Simulation summary

Compound; Space group; Functional; Remark; Net moment [μB/atom]; experiment
Ba₂SrZn₂; No. 65; r2SCAN meta-GGA; -; 0.00; -
AcCoPuO₆; No. 5; r²SCAN+U; -; 0.00; -
CaBi(BO₃)₂; No. 148; r2SCAN meta-GGA; -; 0.00; -
Sr₃Al; No. 123; r2SCAN meta-GGA; -; 0.00; -
VOCl; No. 59; DFT-LDA; -; 0.00; -
Ba8BiP4; F-43m; r²SCAN+rVV10; -; 0.00; -
Ba₆Au₂I₃Br; No. 12; r²SCAN+rVV10; -; 0.00; -
CrH₂Br₆; No. 15; r²SCAN+U+rVV10; -; 0.00; -
Ba₄PtCuZn₂; No. 38; r²SCAN+rVV10; -; 0.00; -
SrCa₂YRh; No. 123; r2SCAN meta-GGA; -; 0.07; -
MoS₂Cl₃; No. 14; r²SCAN+U+rVV10; -; 0.00; -
Tl₂MgPaSe₄; No. 10; r²SCAN+rVV10; -; 0.00; -
TiV₂Ru₃; No. 123; r2SCAN meta-GGA; -; 0.23; -
Er; P63/mmc; r²SCAN+D4; 4f moments left out; 0.59; saturation moment per atom 9.1 μB (low-temperature saturation magnetization)
Li3PbMnO6; P1; r2SCAN meta-GGA; -; 0.00; -
Ag4CuF7; P-1; r²SCAN+U; -; 0.00; -
Y4PtAuSe2; P2/m; r²SCAN+rVV10; -; 0.00; -
Ca6Ge2N; P21/c; r2SCAN meta-GGA; -; 0.00; -
TaSe₄Cl₆; No. 2; r²SCAN+rVV10; -; 0.00; -
K₂NpSnCl₈; No. 10; r²SCAN+rVV10; -; 0.25; -
La₃PdCu₃; No. 44; r2SCAN meta-GGA; -; 0.00; -
Cu₂GaRuO₄; No. 164; r2SCAN meta-GGA; -; 0.12; -
MoOF₂; No. 87; r²SCAN+U; -; 0.00; -
FeMo₂O₈(O₂); No. 2; r²SCAN+rVV10; -; 0.00; -
RbLiCuBr4; P-1; r²SCAN+rVV10; -; 0.00; -
Ca₃Ni₆Ge₂; No. 229; r2SCAN meta-GGA; -; 0.00; -
RbMnH₂Cl₈; No. 2; r²SCAN+U+rVV10; -; 0.00; -
Na₃NiF₆; No. 14; r²SCAN+U; -; 0.10; -
Ca₆MgRh₂; No. 71; r2SCAN meta-GGA; -; 0.00; -
Ca5P3; Pnma; r²SCAN+rVV10; -; 0.00; -
PaSe₄Br₆; No. 2; r²SCAN+rVV10; -; 0.00; -
CsPu₂O₆; No. 2; r2SCAN meta-GGA; -; 0.56; -